Computed values

SevenNet-0 (machine-learned potential) predicts that MgSnO2 (magnesium tin oxide) (P3m1, trigonal) has an average volume per atom of 16.3 Å3/atom.
vdW-DF-cx predicts that Co3Sn2S2 (R-3m) (spins alternating (0001) planes) has an average volume per atom of 15.2 Å3/atom. Experimentally, Co3Sn2S2 (R-3m) has a volume of 15.54 Å³/atom (diffraction).
SevenNet-l3i5 (machine-learned potential) predicts that CdMnO2 (R-3m) (-1.2% biaxial strain in the (0001) plane) has an average volume per atom of 12.3 Å3/atom.
GGA-PBEsol gives RuNiAl2 (P4/mmm) (-1.5% biaxial strain in the (001) plane) an average volume per atom of 12.3 Å3/atom.
GFN1-xTB (tight binding) gives ordered Ga0.5Al0.5Sb0.25P0.25As0.5 (Aem2, orthorhombic) an average volume per atom of 23.5 Å3/atom.
GGA-PBEsol predicts that ZrWMo4N6 (P3m1) has an average volume per atom of 10.2 Å3/atom.
PET-MAD-S 1.6 (machine-learned potential) predicts that FPSe2 (Amm2, orthorhombic) has an average volume per atom of 28.3 Å3/atom.
PET-OMat-S (machine-learned potential) predicts that NaRu3Si2 (sodium ruthenium silicide) (P6/mmm, hexagonal) has an average volume per atom of 16.2 Å3/atom.